Simulation summary

DFT (r2SCAN) gives a Bi_{As} center in tetragonal NbSiAs (P4/nmm) (site fraction 1/8) a unit-cell edge length a of 3.531 angstrom, a c lattice constant of 8.004 angstrom, an average of the 9 shortest interatomic distances from the doping site of 2.946 angstrom and a ΔV/V (per-atom volumes) of 2.662 %.
PW91 predicts that 3R-MoSSe has a calculated smallest valence-to-conduction band gap at the same k-point of 1.642 eV.
r²SCAN+D3(BJ) predicts that h-MgO (P63/mmc) has a calculated smallest valence-to-conduction band gap at the same k-point of 3.922 eV. Experiment gives MgO (magnesia, Fm-3m) a band gap of 7.8 eV.
PET-OMat-S (machine-learned potential) predicts that hexagonal BiRu3Hf3P2 (P-6) has a Debye temperature from elastic constants of 296.5 K.
DFT (r2SCAN) gives a (110) film of PbSnTe2 (about 10 Å thick ({100} on the underlying cubic axes), with Cd for the outermost Sn) (remark: doubtful) an E_vac − EF of 4.69 eV.
PBE+D3(BJ) predicts that a two-dimensional (2D) nanosheet of monoclinic Sn3S2Se4 (C2/m) (2 ML) has a mean distance to the closest neighbouring atom of 2.652 angstrom, a vertical height h between the lowest and highest atoms of 9.234 angstrom and an average layer spacing d_avg of 5.976 angstrom.
DFT (PBEsol) gives an Au_{Pt} center in tetragonal Cu6NiPt (P4/mmm) (site fraction 1/4) (remark: doubtful: the average over energy may be far from the value at the Fermi level itself, and can even change the other way) a density of states within about 0.4 eV of the Fermi energy of 0.553 states/eV per atom.
GLLB-SC predicts that the (001) monoclinic GaYO3 surface (C2/m) (18.1 Å slab) has a calculated smallest valence-to-conduction band gap at the same k-point of 3.820 eV.
WC predicts that the (110) B2 AlSc surface (Pm-3m) (21.3 Å slab) (remark: doubtful: it includes the strain energy of another functional's geometry) has a surface formation energy of 1.43 J m⁻².
DFT (PBEsol) gives the (100) Rh2O3(II)-type In2O3 surface (12.0 Å slab) a CBM depth below vacuum of 4.95 eV. Experiment gives In2O3 (Ia-3) an electron affinity of 4.5 eV.
DFT (PBE) gives tetragonal Al2Mg (I4/mmm) a density of states within about 0.4 eV of the Fermi energy of 0.427 states/eV per atom.
DFT (PBE) predicts that monoclinic ZrO2 (P2_1/c) has a calculated VBM–CBM gap of 3.69 eV. As measured, ZrO2 (P21/c) has a band gap of 5.83 eV (monoclinic, direct).
PET-OMat-S (machine-learned potential) predicts that monoclinic WGeSi (Cm) has an incompressibility of 189 GPa.
DFT (PBEsol) predicts that orthorhombic CsO (Immm) has a unit-cell edge length a of 4.289 angstrom, a unit-cell parameter b of 6.360 angstrom, a c lattice constant of 7.446 angstrom, a ρ of 4.870 g/cc, a mean distance to the closest neighbouring atom of 2.205 angstrom and an average distance between Cs and its 6 nearest neighbours of 2.972 angstrom. In the lab, it shows a = 4.322, b = 6.43, c = 7.517 Å (diffraction, on the paper's own axes) and a density of 4.74 g/cm³ (powder, X-ray density).
DFT (PBE) predicts that a Ti_{Si}^{×} center (site 4 of 4) in orthorhombic ordered Hf0.5Ti0.5Si2 (Amm2) (supercell size: 30 atoms, reference: pure elements) (remark: doubtful: it includes the strain energy of another functional's geometry) has an energy of formation of 1.29 eV.
vdW-DF-cx predicts that an In_{Zn} center in rhombohedral ZnCuO2 (R3m) (14.3% In-doped) has a density of states within about 0.4 eV of the Fermi energy of 0.585 states/eV per atom.